Simulation summary

PBE run on +1% strained surface of Cl–Si–Si(O)–Br dimers finished: strain plus steric repulsion energy = 1.00 eV per dimer, ionization energy = 5.52 eV
PBEsol run on HfO2: polar orthorhombic HfO2 with 1 N, 1 Ti and 1 H added, and 1 Hf and 2 O removed, in charge state +2, structure 949fc3 finished: E − E_start = -0.41 eV
PBEsol run on Si: the Si(001) surface with 3 O and 3 H added, structure c278ef finished: E − E_start = -0.27 eV
r2SCAN run on hexagonal Ba1 Pt1 in P6₃/mmc finished: mass density = 9.06 g cm⁻³, signed distance to the hull of all other phases (positive above) = -48 meV/atom, E_coh = 4.74 eV/atom, electronic density of states at the Fermi level N(EF) = 0.25 per eV per atom
r2SCAN run on rhombohedral Mg1 S2 Sr1 in R3̄m finished: atomic volume = 22.3 A^3/atom
PBE run on tetragonal Ba1 Ni1 Sn3 (1 0 0) surface in I4mm, no spin finished: electron work function = 3.57 eV
HSE06, with the vacuum from r²SCAN+rVV10 run on tetragonal Au1 Na5 O2 Se1 (1 0 0) surface in P4/mmm finished: IP (HSE06) = 4.58 eV, E_vac − EC (HSE06) = 1.80 eV
HSE06 run on cubic Ca1 Na1 Sb1 in F4̄3m finished: calculated direct gap Eg^dir = 2.52 eV
r2SCAN run on tetragonal Ho2 Ni1 Te2 in P4̄m2 (remark: 4f levels left out) finished: calculated energy gap = 0.00 eV
r²SCAN+rVV10 run on Tl3OBr in P63/mmc, (10-10) surface finished: depth of the conduction band minimum below the vacuum level in semilocal DFT = 3.39 eV, semi-local DFT ionization potential (IP) = 4.91 eV
r2SCAN run on orthorhombic La1 Sb3 Sn1 Ti3 in Fmm2 finished: atomic volume = 23.1 A^3/atom
r2SCAN run on wurtzite AlAs in P6₃mc finished: high-frequency dielectric constant ε∞ (r2SCAN) = 8.18 [lab value: AlAs (zincblende, F-43m): electronic permittivity 8.18]
r2SCAN run on triclinic B1 Li1 O18 Si8 in P1 finished: atomic volume = 19.0 A^3/atom
r2SCAN run on tetragonal Al2 Re2 Si1 Zn1 in P4mm finished: mass density = 10.32 g cm⁻³, signed distance to the hull of all other phases (positive above) = 254 meV/atom, E_coh = 4.87 eV/atom, electronic density of states at the Fermi level N(EF) = 0.62 per eV per atom
HSE06 run on Be3N2 in P63/mmc finished: calculated energy gap = 4.64 eV [lab value: Be3N2 (Ia-3): band gap 3.8 eV (film, ellipsometry)]
r2SCAN run on half-Heusler ScPtSb finished: mass density = 9.38 g cm⁻³, signed distance to the hull of all other phases (positive above) = -265 meV/atom, E_coh = 5.39 eV/atom
r2SCAN run on orthorhombic Cu4 Sn4 Th3 (1 1 0) surface in Immm finished: r2SCAN energy change on adsorption of NH₃ without dissociation = -1.11 eV
r2SCAN run on CsCl-type RuSi (2 1 0) surface finished: electron work function = 4.72 eV
r²SCAN run on charge-neutral OV centre in cubic (3C) SiC subjected to (+1, +1, −1)% strain finished: zero-phonon line = 1.340 eV, Huang–Rhys vibronic coupling parameter S = 1.82, radiative lifetime = 25.6 ns
B3LYP-D3(BJ) run on Si(OMe)(NMe2)3, 220 °C finished: ΔE of reaction on oxide = -0.82 eV
PBE run on tetragonal As2 K1 Rh5 Zr1 in P4/mmm finished: atomic volume = 18.9 A^3/atom
r²SCAN+rVV10 run on LiYTe2 in R-3m finished: mass density = 5.11 g cm⁻³, signed distance to the hull of all other phases (positive above) = -38 meV/atom, E_coh = 4.27 eV/atom
HSE06 run on orthorhombic Mo1 O8 V2 in Pmmn finished: calculated energy gap = 2.26 eV
r2SCAN run on hexagonal Ba2 Li2 P1 in P6₃/mmc finished: net spin moment = 0.00 Bohr magnetons per atom
r²SCAN+rVV10 run on monoclinic Ac1 Ca1 I5 in P2/m finished: atomic volume = 44.2 A^3/atom
r²SCAN+rVV10 run on rock-salt LaSb in Fm3̄m finished: net spin moment = 0.00 Bohr magnetons per atom
r2SCAN run on tetragonal B2 C1 Ni2 Th1 in I4/mmm finished: heat of formation = -0.51 eV/atom
r2SCAN run on tetragonal Al2 Ir2 Sr1 in P4/nmm finished: net spin moment = 0.00 Bohr magnetons per atom
r2SCAN run on rhombohedral As2 Mo1 Nb1 S4 in R3m (remark: the magnetic order is undecided) finished: maximum on-site magnetic moment = 0.39 μ_B, spontaneous magnetization = 0.00 T, modulus of the electron spin polarization P(EF) = 0.0 %
r2SCAN run on Ba2Sc3Rh9 in P4/mmm finished: atomic volume = 19.9 A^3/atom
PBE run on platinum on the (0001) face of ruthenium (temperature 250 °C, pressure 100 Pa) (remark: counted from water less hydrogen) finished: energy of O(ads) = 1.87 eV
r2SCAN run on C15 LaPt₂ in Fd3̄m finished: net spin moment = 0.00 Bohr magnetons per atom